{"formula": "AcZnPO", "sg": "P4/nmm, no. 129", "case": "sulfur dopant on a phosphorus site, 1/8 substitution", "xc": "PBEsol", "remark": "doubtful", "substitution energy [eV]": -0.5}
{"formula": "CaNi2F6", "sg": "C2/m, no. 12", "xc": "PBEsol", "magnetic moment [μB per atom]": 0.4}
{"formula": "SrAuAl6", "sg": "P4/mmm, no. 123", "xc": "PBEsol+SOC", "volume [Å³ per atom]": 20}
{"formula": "SiBiTe3", "sg": "P-31m, no. 162", "measured": "SiBiTe3 (R-3): band gap 0.25 eV (infrared absorption edge)", "xc": "HSEsol", "calculated band gap [eV]": 1.2}